DFT results

## AgPSe (Pnma), +0.8% biaxial strain in the (001) plane
DFT (r2SCAN) results
lattice parameter a: 12.51 angstrom
b-axis length: 3.681 angstrom
c: 5.961 angstrom
volumetric mass density: 5.270 g cm⁻³
mean NN distance: 2.293 angstrom
shortest P–X distance (X in the first shell): 2.238 angstrom

## Cd₃SbBr₃ (Pm-3m, No. 221)
DFT (r2SCAN) results
lattice parameter a: 5.843 angstrom
volumetric mass density: 5.815 g cm⁻³
mean NN distance: 2.922 angstrom
shortest Cd–X distance (X in the first shell): 2.922 angstrom
first-shell Cd bond distance (max.): 2.922 angstrom

## Cs2Hg2Te3 (C2/m)
hybrid DFT (HSE06) results
lattice parameter a: 16.11 angstrom
b-axis length: 4.778 angstrom
c: 9.821 angstrom
volumetric mass density: 5.727 g cm⁻³
mean NN distance: 3.088 angstrom
β (conventional cell): 126.3 °

## beta-GaSe (P6₃/mmc, No. 194), uniaxially strained by +2% along [11-20]
HSE06+D3 results
lattice parameter a: 3.766 angstrom
c: 16.32 angstrom
volumetric mass density: 4.870 g cm⁻³
mean NN distance: 2.453 angstrom
shortest Se–X distance (X in the first shell): 2.456 angstrom
first-shell Se bond distance (max.): 2.471 angstrom
experiment: unstrained GaSe (hexagonal, P63/mmc): a = 3.755, c = 15.94 Å, density = 5.03 g/cm³

## Np (P4/nmm, No. 129), +3% biaxial strain parallel to (001)
DFT (r2SCAN) results
lattice parameter a: 4.708 angstrom
c: 3.371 angstrom
volumetric mass density: 21.08 g cm⁻³
mean NN distance: 2.566 angstrom
shortest Np–X distance (X in the first shell): 2.566 angstrom
first-shell Np bond distance (max.): 2.566 angstrom
experiment: unstrained Np (β (Ad), P4/nmm): a = 4.9, c = 3.39 Å (form stable at 278-540 C); unstrained Np (β, tetragonal, P4/nmm): density = 19.4 g/cm³ (high-temperature phase)

## ordered BaZn₃.₅Cd₀.₅ (P-4m2, No. 115)
DFT (r2SCAN) results
lattice parameter a: 4.534 angstrom
c: 11.07 angstrom
volumetric mass density: 6.164 g cm⁻³
mean NN distance: 2.824 angstrom
shortest Ba–X distance (X in the first shell): 3.481 angstrom
first-shell Ba bond distance (max.): 3.935 angstrom

## NiCo6Ge (P-6m2), +0.75% biaxial strain in the (0001) plane
DFT-PBEsol results
lattice parameter a: 4.996 angstrom
c: 3.992 angstrom
volumetric mass density: 9.330 g cm⁻³
mean NN distance: 2.460 angstrom
shortest Co–X distance (X in the first shell): 2.458 angstrom
first-shell Co bond distance (max.): 2.531 angstrom

## Li2CaPbCl6 (R3)
hybrid DFT (HSE06) results
lattice parameter a: 6.819 angstrom
c: 18.32 angstrom
volumetric mass density: 3.199 g cm⁻³
mean NN distance: 2.556 angstrom
shortest Cl–X distance (X in the first shell): 2.451 angstrom
first-shell Cl bond distance (max.): 2.906 angstrom

## ordered Hf₀.₁₂₅Zr₀.₈₇₅Si (Cm, No. 8)
DFT (r2SCAN) results
lattice parameter a: 10.61 angstrom
b-axis length: 7.582 angstrom
c: 6.986 angstrom
volumetric mass density: 6.157 g cm⁻³
mean NN distance: 2.596 angstrom
β (conventional cell): 90.07 °

## ordered Sn₀.₃Ge₀.₄Si₀.₃ (Imm2, No. 44), +1.5% biaxial strain parallel to (001)
hybrid DFT (HSE06) results
lattice parameter a: 4.215 angstrom
b-axis length: 4.215 angstrom
c: 29.05 angstrom
volumetric mass density: 4.702 g cm⁻³
mean NN distance: 2.543 angstrom
shortest Si–X distance (X in the first shell): 2.481 angstrom

## PtNi8 (I4/mmm)
DFT (r2SCAN) results
lattice parameter a: 7.525 angstrom
c: 3.549 angstrom
volumetric mass density: 10.99 g cm⁻³
mean NN distance: 2.448 angstrom

## Ir5Ni3 (I-4m2), -0.8% biaxial strain in the (001) plane
DFT (r2SCAN) results
lattice parameter a: 3.681 angstrom
c: 15.19 angstrom
volumetric mass density: 18.34 g cm⁻³
mean NN distance: 2.597 angstrom
shortest Ni–X distance (X in the first shell): 2.591 angstrom
first-shell Ni bond distance (max.): 2.686 angstrom

## HfFe₄Al₈ (I4/mmm, No. 139), at 5 GPa
DFT (r2SCAN) results
lattice parameter a: 8.469 angstrom
c: 4.888 angstrom
volumetric mass density: 5.852 g cm⁻³
mean NN distance: 2.518 angstrom

## Ba3Bi2O7 (I4/mmm), +1% biaxial strain in the (001) plane
DFT (r2SCAN) results
lattice parameter a: 4.422 angstrom
c: 22.04 angstrom
volumetric mass density: 7.258 g cm⁻³
mean NN distance: 2.332 angstrom
shortest Ba–X distance (X in the first shell): 2.523 angstrom
first-shell Ba bond distance (max.): 3.127 angstrom

## monoclinic AgCNS, uniaxially strained by -3% along [100]
DFT (r2SCAN) results
lattice parameter a: 8.403 angstrom
b-axis length: 8.186 angstrom
c: 8.260 angstrom
volumetric mass density: 3.886 g cm⁻³
mean NN distance: 1.524 angstrom
shortest S–X distance (X in the first shell): 1.638 angstrom
experiment: AgCNS (C2/c): a = 8.792, b = 7.998, c = 8.207 Å (293 K, X-ray diffraction, on the paper's own axes); unstrained AgCNS (C2/c): density = 3.746 g/cm³

## HfTaSe4 (P-3m1), +1% biaxial strain in the (0001) plane
r2SCAN+D3(BJ) results
lattice parameter a: 3.657 angstrom
c: 12.38 angstrom
volumetric mass density: 7.825 g cm⁻³
mean NN distance: 2.634 angstrom
shortest Se–X distance (X in the first shell): 2.623 angstrom
first-shell Se bond distance (max.): 2.644 angstrom